| formula | space group | case | method | remark | result | experiment |
|---|---|---|---|---|---|---|
| AuInSTe | Cc, #9 | - | HSE06 hybrid DFT | - | calculated bandgap energy 2.7 eV | - |
| H5NI2 | Imm2, #44 | - | HSE06+BSE | - | lowest direct exciton binding energy 1.007 eV; energy of the lowest optically active exciton 3.721 eV; index of refraction at 589 nm (excitons included) 2.080 | - |
| chalcopyrite CuInSe2 | I-42d, #122 | - | HSE06 hybrid DFT | doubtful: it includes the strain energy of another functional's geometry | formation energy per atom -0.6 eV per atom | formation enthalpy -200 kJ/mol |
| BaMg4Sn2Si | P4/mmm, #123 | - | HSE06 hybrid DFT | - | elastic tensor component C33 91.14 GPa; elastic tensor component C44 34.71 GPa; Poisson's ratio from the Hill-averaged bulk and shear moduli 0.203; polycrystalline P-wave velocity 4.819 km/s; aggregate shear-wave velocity V_S 2.943 km/s; elastic Debye temperature θ_D 325.6 K | - |
| YTiPt | P4/nmm, #129 | constrained to the YScPt lattice | PBEsol+DMFT | - | largest persistent d-electron local moment in the paramagnet 0.145 Bohr magnetons; highest instantaneous on-site magnetic moment of the d electrons 1.619 Bohr magnetons; quasiparticle mass enhancement 1/Z 1.075 | - |
| Ga2PBi | I-42d | - | DFT (PBEsol) | - | formation energy per atom -0.1 eV per atom | - |
| MgBe2N2 | P-3m1, #164 | - | HLE17 | - | calculated bandgap energy 5.1 eV | - |
| InGaMgO4 | Imma | - | r2SCAN+D4 | - | effective mass of electrons 0.29 m₀ | - |
| CoNiB2 | Amm2, #38 | - | DFT (PBEsol) | - | density of states N(E) averaged over approximately E_F ± 0.2 eV 0.512 states/eV per atom; average band velocity magnitude at E_F 3.297 10⁵ m/s; Voigt–Reuss–Hill shear modulus 138.9 GPa; isotropic Young's modulus in the Voigt–Reuss–Hill (VRH) scheme 361.6 GPa; Poisson's ratio from the Hill-averaged bulk and shear moduli 0.301; polycrystalline P-wave velocity 8.071 km/s | - |
| Hg2MgSeTe2 | Cm, #8 | - | r2SCAN meta-GGA | - | effective mass of electrons 0.05 m₀ | - |
| Ba4BiCl5 | Immm, #71 | - | r2SCAN meta-GGA | - | formation energy per atom -2.5 eV per atom | - |
| Ir2CuAl4 | R-3m, #166 | - | DFT (PBEsol) | - | elastic tensor component C33 269.7 GPa; elastic tensor component C44 59.96 GPa; Poisson's ratio from the Hill-averaged bulk and shear moduli 0.313; polycrystalline P-wave velocity 5.438 km/s; aggregate shear-wave velocity V_S 2.838 km/s; elastic Debye temperature θ_D 387.2 K | - |
| SrBiAsO6 | P312 | +2.4% biaxial strain in the (0001) plane, other dimensions held | r2SCAN+D3(BJ) | - | strain-induced change in total energy 16.48 meV per atom; direction-averaged in-plane stress σ_ip (positive for tension) 7.434 GPa | - |
| Ba4MgSn | P4/mmm, #123 | - | r2SCAN meta-GGA | - | mean atomic volume 49 A^3/atom | - |
| ZrTiSb2O | C2/m | - | HISS+SOC | - | calculated bandgap energy 0.0 eV | - |
| HgCdTe2 | Pmc21 | - | DFT (PBEsol) | - | formation energy per atom -0.3 eV per atom | - |
| Au2HgGeTe4 | I-42m | on the lattice of Au2HgSiTe4 | DFT (PBEsol) | without LO-TO splitting | highest Γ-point phonon frequency 210 cm-1 | - |
| 3R-MoSSe | - | - | HSE06+D3(BJ) | - | calculated bandgap energy 1.4 eV | MoSSe (P3m1): optical gap 1.68 eV (film, 1 layer, photoluminescence) |
| In5N2P2As | Imm2 | - | MACE-MPA-0 (machine-learned potential) | - | softest optical mode frequency at q = 0 (negative if unstable) 41.45 cm-1 | - |
| InBr2 | C2/m, #12 | - | HSE06+D3 | - | calculated bandgap energy 3.2 eV | - |
| TiPdNiAl | F-43m, #216 | - | DFT-LDA | - | compression modulus 189 GPa | - |
| L12 ZrRh3 | Pm-3m, #221 | - | DFT (PBEsol) | - | density of states N(E) averaged over approximately E_F ± 0.2 eV 0.877 states/eV per atom; average band velocity magnitude at E_F 4.398 10⁵ m/s | - |
| CaLaNi2Si4 | Amm2, #38 | +2% biaxial strain parallel to (100) | DFT (PBEsol) | - | softest optical mode frequency at q = 0 (negative if unstable) 110.0 cm-1 | - |
| γ-WO3 | - | - | r2SCAN meta-GGA | doubtful: this method may have relaxed the cell to another structure than the given one | softest optical mode frequency at q = 0 (negative if unstable) -30.68 cm-1 | - |